HSE06+D3 run on ordered LaSBr0.5I0.5 (space group Pmm2) finished: calculated energy gap = 3.94 eV
SOGGA run on ordered PbSe0.5Te0.5 (space group P4/nmm) finished: calculated energy gap = 0.21 eV [measured: PbSe0.5Te0.5 (alloy, Fm-3m): band gap 0.3 eV (300 K, optical gap)]
r2SCAN run on C1 Ge1 Si1 Sn1 (space group P3m1) finished: calculated energy gap = 0.00 eV
HSEsol run on Li2AuCl (space group Fm-3m) finished: calculated energy gap = 1.09 eV
PBEsol run on Cr1 F6 Y1 (space group R-3) finished: calculated energy gap = 2.11 eV
MN15 run on Al1 F5 Fe1 (space group Immm) finished: calculated energy gap = 6.88 eV
r2SCAN+D3(BJ) run on tin sesquioxide (space group C2/m), +2% (001) biaxial strain finished: calculated energy gap = 1.62 eV
evGW@r2SCAN run on Au1 C2 N3 (space group Cmcm), -1.2% (001) biaxial strain finished: calculated energy gap = 4.55 eV
DD-RSH-CAM run on CuAgAl2C2O2Cl8 (space group P1), +1.5% uniaxial strain along [010], other dimensions held finished: calculated energy gap = 8.42 eV
HSE06 run on tricopper silicide (space group Pmm2) finished: calculated energy gap = 0.00 eV
HSE06 run on ZnCd3As4P4 (space group P1) finished: calculated energy gap = 1.17 eV
AM05 run on NbNi (space group P4/mmm) finished: calculated energy gap = 0.00 eV
HSE06 run on akimotoite (magnesium metasilicate), +4.5% strain along the [0001] axis, no transverse cell relaxation finished: calculated energy gap = 7.55 eV [measured: unstrained MgSiO3 (enstatite, Pbca): band gap 8.8 eV (300 K, normal-incidence specular reflectance)]
LDA (VWN) run on C1 Ge1 Hf1 Zr1 (space group P-6m2) finished: calculated energy gap = 0.00 eV
mTASK run on BaLaAu2Sn2 (space group P-3m1), +0.5% uniaxial strain along [0001] finished: calculated energy gap = 0.00 eV
GW (G0W0 from HSE06) run on zinc-blende CdS (space group F-43m), -0.75% uniaxial strain along [111] finished: calculated energy gap = 2.48 eV [measured: unstrained CdS (zincblende, F-43m): band gap 2.4 eV (300 K, direct)]
PBEsol run on Ta2VB4 (space group Immm) finished: calculated energy gap = 0.00 eV
r2SCAN+SOC run on Cu2 Mg1 S3 Se1 Si1 (space group Cm) finished: calculated energy gap = 1.88 eV
rMS-RPBEl run on ZrMoZn4 (space group F-43m), +1% biaxial strain in the (111) plane finished: calculated energy gap = 0.00 eV
B3PW91 run on As1 B5 N3 P1 (space group Imm2), +4.5% (100) biaxial strain finished: calculated energy gap = 1.33 eV
HISS+SOC run on La1 Mg2 Zn2 (space group I4/mmm), -1% (110) biaxial strain finished: calculated energy gap = 0.00 eV
optB86b-vdW run on MgBe2SeS2 (space group Cc) finished: calculated energy gap = 2.86 eV
PBEsol run on ordered InCl0.4Br0.6 (space group C2/m) finished: calculated energy gap = 0.87 eV
HSE06 run on calcium metaniobate (space group C2/m), +0.5% (001) biaxial strain finished: calculated energy gap = 5.34 eV
LAK run on B3 Os2 (space group P6_3/mmc) finished: calculated energy gap = 0.00 eV
mTASK run on Hf1 S1 Se1 (space group P3m1), -2.4% (0001) biaxial strain finished: calculated energy gap = 0.77 eV
HSE06 run on Au4 In5 Mg3 (space group P-43m) finished: calculated energy gap = 0.00 eV
GW (G0W0 from PBEsol) run on barium metaniobate (space group C2/m) finished: calculated energy gap = 5.42 eV [measured: BaNb2O6 (C2221): band gap 3.84 eV (powder, diffuse reflectance)]
HSE03 run on Fe2 In1 Mn1 (space group Fm-3m) finished: calculated energy gap = 0.00 eV
WC run on Al1 Nb1 Ni1 Ru1 (space group P4mm) finished: calculated energy gap = 0.00 eV
DD-r2SCANH run on scheelite-type scandium vanadate (space group I4_1/a) finished: calculated energy gap = 4.38 eV [measured: ScVO4 (I41/amd): optical gap 3.49 eV (77 K, lowest band of the luminescence excitation spectrum)]
HSE06 run on silver cadmium iodide (space group I-42m) finished: calculated energy gap = 2.97 eV